crystal	symmetry	case	functional	remark	result	experimental value
TiSiC2	P3m1	-	LDA	-	calculated direct gap Eg,dir 0.799 eV	-
FeCoNi2	R-3m	-1% biaxial strain in the (0001) plane	PBEsol	-	relative change in the (0001) interplanar spacing 0.499 %	-
LiHV2O6	R3	using the LiHNb2O6 cell parameters	PET-OMAD-S (machine-learned potential)	without LO-TO splitting	highest optical phonon frequency at Γ 1179 cm^-1	-
CO2	Pccn	-	HSE06@PBE	-	calculated energy band gap 8.2 eV	-
SrCu2O3 (strontium copper oxide)	Cmmm	(001)-plane biaxial strain: -2%	PBE	-	near-Fermi-level density of states (DOS, window half-width ≈ 0.2 eV) 0.306 states/eV per atom; strain energy Es 14.91 meV/atom	-
Na3Mn2VO8 (sodium manganese vanadium oxide)	P-3m1	-	r2SCAN	-	magnetic moment 0.4 μB per atom	-
SnO2 (tin oxide)	C2/c	-	PBE	-	average distance from the Sn site to its 4 nearest neighbors 2.015 Å	-
Hf2ZrS3Se3	P3m1	+0.75% biaxial strain in the (0001) plane	r²SCANh	-	calculated direct gap Eg,dir 1.932 eV	-
ordered Mg0.5Cd0.5S0.5Se0.5	P3m1	-	HSE06@PBE	-	calculated energy band gap 2.7 eV	-
Ge2ZnO3	C2/m	-	r2SCAN	-	mh* (harmonic average over directions) 1.197 m_0	-
Y3TiO6 (yttrium titanium oxide)	P-62m	-	WC	-	magnetic moment 0.1 μB per atom	-
ordered Ba0.5Sr0.5TiO3	R3m	-2.4% biaxial strain parallel to (0001), zero out-of-plane strain	optB88-vdW	doubtful	mh* (harmonic average over directions) 1.246 m_0	-
Mo3CrCN3	Pm	3 GPa	PBE	-	volume per atom 10 Å³ per atom	-
Ni2SiO4	Fd-3m	+2.4% biaxial strain in the (111) plane	AM05	-	largest local magnetic moment (spin contribution) 1.552 Bohr magnetons	unstrained Ni2SiO4 (Pnma): ordered moment = 2.08 μB (for Ni, 2 K, neutron powder diffraction)
LaVSn2O7 (lanthanum vanadium tin oxide)	Cmme	-	PBE+U	-	magnetic moment 0.0 μB per atom	-
ordered Hg0.2Zn0.8S0.6Se0.4	R3m	-	MACE-MPA-0 (machine-learned potential)	-	c44 19.70 GPa; Poisson's ratio νH in the Hill approximation 0.319; isotropic aggregate VP 4.129 km s⁻¹; transverse elastic wave velocity in the polycrystal 2.127 km s⁻¹; θD from the mean sound velocity 250.1 K	-